Simulation summary

hexagonal AlN(10-10)/trigonal CaZn2As2(10-11) junction / r²SCAN+rVV10 with HSE06 band edges / valence band offset (AlN relative to CaZn2As2) -2.82 eV / conduction band offset (AlN relative to CaZn2As2) 1.61 eV
A15 V3Si (space group Pm-3n, No. 223) / r²SCAN / shear modulus 87 GPa / Young's modulus (Y) 228 GPa; vs experiment: Young's modulus = 213 GPa (ultrasonic)
CdBr2/HfSe2 vdW heterojunction / r²SCAN+rVV10 with HSE06 band edges (remark: this method failed a lab check: barrier for holes) / valence band offset (HfSe2 relative to CdBr2) 2.01 eV
tetragonal InGaAs2(100) [zincblende (110)]/tetragonal LiOH(001) junction / r²SCAN+rVV10 with HSE06 band edges / valence band offset (InGaAs2 relative to LiOH) 1.68 eV / conduction band offset (InGaAs2 relative to LiOH) -3.94 eV